Computed values

According to r²SCAN, BaSrZr2O6 (space group Cmmm) has a calculated band-gap energy of 3.80 eV.

According to GGA-PBE, HfTa2Nb2Si5 (space group R3m) has a ΔHf of -0.22 eV atom⁻¹.

At the r²SCAN level, a 2D form of CoCl2 (uniaxial strain εxx = -1.5%, x ∥ shortest lattice vector) shows a largest atomic spin magnetic moment of 2.627 μB, a strain energy Es of 1.253 meV per atom and a σ2D (uniaxial, tensile positive) of -0.629 N/m.

According to MACE-MPA-0 (machine-learned potential), Cs2AgScCl6 (space group Fm-3m) has a V/N of 29.9 Å³/atom.

According to LAK, ordered Ge0.2Si0.8 (space group R3m) has a calculated band-gap energy of 1.08 eV. Experiment gives Ge0.2Si0.8 (alloy, amorphous) an optical gap of 1.62 eV (film, hydrogenated (a-Si1-xGex:H), glow discharge).

According to GGA-PBEsol, CdMgCl4 (space group I-4) has a calculated band-gap energy of 3.98 eV.

According to GLLB-SC, a sheet of In2Ga2SSe3 has a calculated direct band gap of 2.874 eV.

According to r²SCAN, Sc2InGaN4 (space group P21/m) ((001) in-plane biaxial strain of -2.4%) has a V/N of 10.8 Å³/atom.

At the r²SCAN level, ilmenite-type MgGeO3 (space group R-3) shows a bulk modulus of 188 GPa. When MgGeO3 (R-3) is measured, the bulk modulus is 180 GPa (single crystal, high-pressure single-crystal X-ray diffraction).

According to GGA-PBEsol, Ti7NiSi8 (space group Pm) has an electronic density of states near the Fermi level (within about 0.4 eV) of 0.582 states/eV per atom.

At the MACE-MPA-0 (machine-learned potential) level, CoNiCu (space group P3m1) shows a V/N of 11.3 Å³/atom.

According to PET-OMAD-S (machine-learned potential), BaPtP (space group P213) (-1.5% uniaxial strain along [111]) has a strain energy Es of 1.588 meV per atom and a uniaxial stress (+ tensile, − compressive) of -1.464 GPa.